Benchmark for α-MoCl2

Volume: measured: 24.79 Å³/atom (diffraction) | calculated: r²SCAN+U+rVV10 24.64 Å³/atom
Density: measured: 3.714 g/cm³ (given as specific gravity); 3.71 g/cm³ (given as specific gravity) | calculated: r²SCAN+U+rVV10 3.75 g/cm³
Formation energy: measured: -288.4 kJ/mol, or -0.9964 eV/atom (formation enthalpy, 298 K); -67.4 kcal/mol, or -0.974 eV/atom (formation enthalpy, 298 K); -288.6 kJ/mol, or -0.997 eV/atom (formation enthalpy, 298 K); -285.8 kJ/mol, or -0.9874 eV/atom (formation enthalpy, 298.15 K) | calculated: r²SCAN+U+rVV10 -0.84 eV/atom